Calculated properties

Within DFT-PBEsol, CsCl-type IrAl (uniaxial ε_[110] = +3%, ε_⊥ = 0) (remark: doubtful) is found to have a density of states within about 0.2 eV of the Fermi level of 0.388 states/eV per atom and a mean Fermi velocity of 3.721 10⁵ m/s. L10 NiFe (P4/mmm) (shear strain of +1.12% between the [100] and [001] directions) was studied in DFT (LDA), where its density of states within about 0.2 eV of the Fermi level equals 0.712 states/eV per atom, its mean Fermi velocity equals 4.147 10⁵ m/s, its spin polarisation near the Fermi level equals -18.75 % and its largest spin moment on one atom equals 2.409 μB. When unstrained Fe0.5Ni0.5 (alloy, Fm-3m) is measured, the ordered moment is 2.6 μB (for Fe, neutron diffraction and magnetometry). TaW₂Cu (Fm3̄m) was studied in DFT-r2SCAN, where its formation energy equals 0.5 eV/atom. MoWAl10 (P312) was studied in DFT-r2SCAN, where its formation energy equals -0.2 eV/atom. Ga6PAs5 (C2) was studied in DFT-PBEsol, where its hole mass (harmonic mean over directions) equals 0.094 m_e, its shear modulus (Hill average) equals 44.78 GPa, its Young's modulus (Hill average) equals 111.2 GPa, its Poisson's ratio (Hill average) equals 0.242 and its Vickers hardness (empirical estimate) equals 6.762 GPa. Within OFR2, CoNi₅Si₃ (Amm2) is found to have a density of states within about 0.2 eV of the Fermi level of 0.476 states/eV per atom. Within DFT-r2SCAN, Ca3Ti2O7 (Imm2) is found to have a mean electron effective mass of 0.74 m_e. Ru4RhNi (P3m1) (at 5 GPa) was studied in r2SCAN+rVV10, where its volume equals 13 Å³/atom. Zr2V2SSe7 (P3m1) was studied in HSE06+D3(BJ), where its largest spin moment on one atom equals 1.473 μB. Within r2SCAN+D4, C₂₀H₁₃Br₂N (P1̄) (remark: doubtful: it includes the strain energy of another functional's geometry) is found to have a formation energy of 0.0 eV/atom. AlBSb₂ (R3m) (+2.25% (101̄0) biaxial strain) was studied in DFT-PBEsol, where its density of states within about 0.2 eV of the Fermi level equals 0.075 states/eV per atom and its mean in-plane stress, positive in tension equals 3.206 GPa. Within DFT-r2SCAN, YGeNO₂ (Imma) is found to have a calculated smallest direct gap of 2.035 eV. NiPtAgCuRu₄ (Pmm2) was studied in DFT-r2SCAN, where its density equals 12.62 g/cm³, its mean distance to the nearest neighbour equals 2.644 Å, its lattice constant a equals 3.758 Å, its lattice constant b equals 3.803 Å, its lattice constant c equals 7.638 Å and its mean distance from the Ru site to its 12 nearest neighbours equals 2.690 Å. alpha-WB (+0.5% (110) biaxial strain) was studied in MS1, where its calculated band gap equals 0.0 eV. Measurements on unstrained WB (I41/amd) find a band gap of 0 eV (a metal, no gap). Within rVV10, Sc₂CoIn₈ (P4/mmm) (remark: doubtful: it includes the strain energy of another functional's geometry) is found to have a formation energy of -0.2 eV/atom. Within EAM (force field), Pd₄Ni₄Pt (I4/mmm) is found to have a volume of 13 Å³/atom. SrPd2In (R-3m) was studied in DFT-r2SCAN, where its volume equals 24 Å³/atom. Within r2SCAN+D3(BJ), Ti3S4Se2 (P3m1) is found to have a density of states within about 0.2 eV of the Fermi level of 0.290 states/eV per atom. Within MACE-MPA-0 (machine-learned potential), Hf₂NbAl (Cmcm) is found to have a bulk modulus of 140 GPa. Within DFT-r2SCAN, Hf₃ZrO₈ (P1̄) is found to have a hole mass (harmonic mean over directions) of 1.087 m_e and an energy relative to the Pm order of -0.177 meV/atom. elpasolite Cs₂KGaF₆ (uniaxially strained by +3% along [001]) was studied in PET-OMat-S+D3(BJ) (machine-learned potential), where its volume equals 19 Å³/atom. Within vdW-DF-C09, Pt₅CuP (P4/mmm) (-0.75% (001) biaxial strain) is found to have a density of states within about 0.2 eV of the Fermi level of 0.729 states/eV per atom, an energy relative to the unstrained cell of 1.657 meV/atom and a mean in-plane stress, positive in tension of -2.492 GPa. Ca₃Au₂AgTl₃ (P6̄2m) (+3% (0001) biaxial strain) was studied in DFT-PBEsol, where its volume equals 24 Å³/atom. Within OFR2, SbTeSe₄ (P2/m) (remark: doubtful: it includes the strain energy of another functional's geometry) is found to have an energy relative to the C2/c order of -0.415 meV/atom.